Simulation summary

IrSbSe (space group P21/c) / DFT-r2SCAN / formation energy per atom: -0.54 eV atom⁻¹
In4N2PAs (space group Pmm2), pressure: 3 GPa / DFT-HSE06 / computed Eg: 0.00 eV
ordered GeSe0.25Te0.75 (space group Cm), -3.6% biaxial strain parallel to (001), zero out-of-plane strain / DFT-HSE06 / computed lowest direct band-gap energy E_dir: 0.774 eV / E(ε) − E(0): 20.88 meV atom⁻¹ / mean in-plane stress σ∥ (positive = tensile): -3.920 GPa
NaCu2VS4 (space group P-42m), cell parameters taken from NaCu2VSe4 / DFT-PBEsol / computed lowest direct band-gap energy E_dir: 1.149 eV
Cu2Al5 (space group R-3m), -0.8% equibiaxial strain in (0001) / DFT-PBEsol / volume: 14.4 Å3/atom
C10H2I2O2S2 (space group P21/c), at 4.5 GPa / HSE06+D3(BJ) / computed Eg: 0.95 eV
Sr3Y4O9 (space group R3) / optB88-vdW / computed lowest direct band-gap energy E_dir: 3.801 eV
Hg5Sn2S7 (space group C2/m), pressure: 2 GPa / PET-MAD-S 1.6 (machine-learned potential) / volume: 21.3 Å3/atom
Mg3Y3CuSi2 (space group P-62m) / DFT (LDA) / volume: 20.0 Å3/atom
Cu3VSe4 (space group P-43m), started as Cmm2 / MACE-MPA-0 (machine-learned potential) / formation energy per atom: -0.49 eV atom⁻¹
Cu4Zn2SiGeSe6Te2 (space group Pm), sheared by +5.4% between the [010] and [100] axes / DFT-r2SCAN / E(ε) − E(0): 7.000 meV atom⁻¹ / shearing stress (τ): 1.815 GPa
RuRh4Ni5 (space group P3m1), +1.5% equibiaxial strain in (0001) / PET-OMat-S (machine-learned potential) / volume: 12.9 Å3/atom
VCo2Pb (space group I4/mmm), cell parameters taken from VCo2Ge / DFT-HSE06 / DOS near EF (about ±0.2 eV): 0.379 states/eV per atom / spin polarization P close to the Fermi level: 100 % / highest spin magnetic moment among all atomic sites: 1.214 μ_B
AgCuHgSnS4 (space group I-4) / PET-OMAD-S (machine-learned potential) / volume: 22.3 Å3/atom
zinc-blende CdSe (space group F-43m), uniaxial ε_[111] = +2.25%, ε⊥ = 0 / DFT-HSE06 / computed Eg: 1.40 eV; vs observed: unstrained CdSe (zincblende, F-43m): band gap 1.67 eV
USb2 (space group Pnma) / MACE-MPA-0 (machine-learned potential) / incompressibility: 74 GPa; vs observed: USb2 (tetragonal anti-Cu2Sb type, P4/nmm): bulk modulus 68.7 GPa (300 K, powder X-ray diffraction in diamond anvil cell)
Nb6CuP2 (space group P-62m) / DFT-PBEsol / DOS near EF (about ±0.2 eV): 0.804 states/eV per atom / isotropic shear modulus μ (Hill approximation): 54.69 GPa / VRH-averaged elastic modulus E: 150.9 GPa / c11: 271.1 GPa / c12: 218.7 GPa / c13: 149.9 GPa
CsO2I (space group C2/c) / MGGAC / onset energy of strong light absorption (abs. coeff. 10/μm): 4.399 eV / R(589 nm): 11.59 % / optical constant n at 589 nm: 2.033 / imaginary part of the refractive index at 589 nm: 0.000 / optical constant n at 193 nm: 1.517 / imaginary part of the refractive index at 193 nm: 0.768
Y2Au3Si (space group Pmm2) / DFT-r2SCAN / cell parameter a: 3.588 Å / unit-cell parameter b: 4.382 Å / c: 7.993 Å / density ρ: 10.53 g cm⁻³ / nearest-neighbor distance averaged over all atoms: 2.717 Å / minimum first-shell distance around Au: 2.473 Å
tetragonal perovskite SrSnO3, +1.5% equibiaxial strain in (001) / DFT-r2SCAN / E(ε) − E(0): 4.910 meV atom⁻¹ / mean in-plane stress σ∥ (positive = tensile): 4.166 GPa
CaTl2I4 (space group C2/m) / WC / conduction-band effective mass: 0.42 m₀
In6Al3GaP10 (space group Pm) / DFT-HSE06 / conduction-band effective mass: 0.16 m₀
K2BaIrO4 (space group I-4m2), -2% equibiaxial strain in (001) / AK13 / magnetic moment: 0.00 Bohr magnetons per atom
Ga2SeTe2 (space group R3m), cell parameters taken from Sb2SeTe2 / r2SCAN+rVV10 (remark: doubtful: a control may not isolate what it is meant to, or may not be quite as described) / DOS near EF (about ±0.2 eV): 0.313 states/eV per atom